Simulation summary

- TbMoO₄Cl (space group C2/m, No. 12): HSE06 energy of formation -2.6 eV/atom
- luzonite-type InGa₃P₄ (space group P4̄3m, No. 215): r²SCAN volume 22 Å³/atom
- barium metaniobate (space group Pbam, No. 55): r²SCAN energy of formation -3.1 eV/atom
- BiGa2Se4 (space group P4/nnc): r²SCAN+rVV10 density 5.85 g/cm³, energy above competing phases -29 meV/atom, cohesive energy 3.40 eV/atom
- Ba3V2O8 (space group R-3m), (0001) surface: r²SCAN surface energy 0.6 J/m2
- BaTi(PO₄)₂ (space group C2/c, No. 15): an optimally tuned hybrid (PBE-based) tuned share of exact exchange at short range 35.5 %, spread of the Wannier function that it's tuned on 1.04 Å²
- BaHf(BO₃)₂ (space group R3̄c, No. 167): PBEsol shear modulus 35 GPa, Young's modulus 94 GPa
- CuHg₂BSe₄ (space group I4̄, No. 82): r²SCAN+rVV10 energy of formation -0.2 eV/atom
- ordered inverse spinel magnesium indium oxide (space group P4₁22, No. 91), temperature: 900, bands: hse06, carriers: electrons, doping: 19: phonons at Γ and the response to a field (r²SCAN) static permittivity, as AMSET was given it 10.1, polar phonon's effective energy 66 meV
- chalcopyrite magnesium silicon phosphide (space group I4̄2d, No. 122): at 0 K, r²SCAN largest clamped Pockels coefficient r 2.72 pm/V, clamped n³r over the permittivity along the field in the best direction 5.78 pm/V, largest clamped n³r 58.3 pm/V
- La₂Mg₃Al (space group R3̄m, No. 166): r²SCAN theoretical band gap 0.0 eV
- BaY2PtO5 (space group P4/mbm): r²SCAN volume 14 Å³/atom
- SrPd₄As₂ (space group P4₂/mnm, No. 136): r²SCAN phonon-limited resistivity at 300 K along the best direction 24.67 μΩ cm
- (201)-oriented dicobalt phosphide surface (space group Pnma, No. 62): r²SCAN surface energy 2.0 J/m2
- BaMg₂Ge₂ (space group I4/mmm, No. 139): r²SCAN volume 25 Å³/atom; vs experiment: volume = 24.71 Å³/atom (diffraction)
- Ta₄Tc (space group I4/m, No. 87): r²SCAN bulk modulus 226 GPa